First-principles data

With r2SCAN, we obtain for F4 N1 Na1 W1 (#9) an atomic volume of 15 Å^3/atom. Calculations on Al1 Cl1 Se1 (#62) with r2SCAN+rVV10 yield an atomic volume of 26 Å^3/atom. Calculations on magnesium azide (#12) with r2SCAN+rVV10 yield an atomic volume of 13 Å^3/atom. With r2SCAN+rVV10, we obtain for lithium metasilicate (#40) an atomic volume of 12 Å^3/atom. As measured, Li2SiO3 (Cmc21) has a volume of 9.84 Å³/atom (diffraction).